{"compound": "titanium tantalum silicide (TiTa2Si6)", "space_group": "No. 21", "system": "+1.6% uniaxial strain along [100]", "method": "GGA-PBEsol", "longest distance from Ta to its first shell of neighbours [Å]": 2.800, "mean transverse strain [%]": -0.202}
{"compound": "gallium aluminum nitride (Ga3AlN4)", "space_group": "No. 8", "system": "Cm order with 42% unlike pairs", "method": "revPBE", "remark": "doubtful: it includes the strain energy of another functional's geometry", "formation energy [eV per atom]": -0.72}
{"compound": "cesium manganese iron sulfide (Cs2MnFeS4)", "space_group": "No. 44", "system": "-2% biaxial strain in the (001) plane", "method": "optB88-vdW", "remark": "not the ground state", "magnetic moment [μB per atom]": 0.53}
{"compound": "aluminum gallium phosphide (Al2GaP3)", "space_group": "No. 9", "system": "+1.5% biaxial strain in the (001) plane", "method": "PET-MAD-S 1.6 (machine-learned potential)", "energy relative to the unstrained cell [meV/atom]": 4.925, "mean in-plane stress, positive in tension [GPa]": 2.565}
{"compound": "titanium zirconium nitride (TiZrN2)", "space_group": "No. 123", "method": "optB86b-vdW", "density of states within about 0.2 eV of the Fermi level [states/eV per atom]": 0.411, "mean Fermi velocity [10⁵ m/s]": 7.348}
{"compound": "stannite-type Cu2ZnSnS4", "method": "GGA-PBEsol", "formation energy [eV per atom]": -0.49, "measured": "Cu2ZnSnS4 (I-4): formation enthalpy = -468 kJ/mol (at 298 K, by reaction calorimetry from simple sulphides)"}
{"compound": "Pd3Ag3Sn2 intermetallic", "space_group": "No. 25", "system": "on the lattice of Ni3Ag3Sn2", "method": "GGA-PBEsol", "theoretical band gap [eV]": 0.00}
{"compound": "MnFePt2", "space_group": "P4/mmm", "method": "GGA-PBE", "remark": "not the ground state", "magnetic moment [μB per atom]": 1.90}
{"compound": "lead zirconium titanium oxide (Pb2ZrTiO6)", "space_group": "No. 87", "method": "WC", "remark": "doubtful", "electron effective mass [electron masses]": 0.82}
{"compound": "indium aluminum nitride (InAl3N4)", "space_group": "No. 156", "method": "GGA-PBEsol", "remark": "without LO-TO splitting", "highest zone-center phonon [cm⁻¹]": 807}
{"compound": "TiTaNbCo9", "space_group": "P4mm", "method": "GGA-PBEsol", "density [g/cm³]": 10.41, "mean distance to the nearest neighbour [Å]": 2.507, "lattice constant a [Å]": 3.568, "lattice constant c [Å]": 10.68, "mean distance from the Nb site to its 12 nearest neighbours [Å]": 2.529}
{"compound": "RuCuAl2 intermetallic", "space_group": "No. 123", "system": "-2% biaxial strain in the (100) plane", "method": "PET-OMat-S (machine-learned potential)", "lowest optical phonon at the zone centre (negative if imaginary) [cm⁻¹]": 147.1}
{"compound": "C15 LuFe2", "system": "spins ferromagnetic", "method": "GGA-PBE", "formation energy [eV per atom]": -0.15}
{"compound": "Pt3Se4Te2", "space_group": "No. 164", "system": "P-3m1 order with 67% unlike pairs", "method": "DFT-LDA", "remark": "doubtful: it includes the strain energy of another functional's geometry", "energy relative to the P3m1 order [meV/atom]": 2.982}
{"compound": "Ga2AlN3", "space_group": "Cm", "system": "-1.5% biaxial strain in the (100) plane", "method": "PET-OMAD-S (machine-learned potential)", "energy relative to the unstrained cell [meV/atom]": 5.411, "mean in-plane stress, positive in tension [GPa]": -5.278}
{"compound": "Ti2MoFe intermetallic", "space_group": "No. 10", "system": "+2% uniaxial strain along [001], other dimensions held", "method": "MACE-MPA-0 (machine-learned potential)", "energy relative to the unstrained cell [meV/atom]": 4.321, "uniaxial stress, positive in tension [GPa]": 4.501}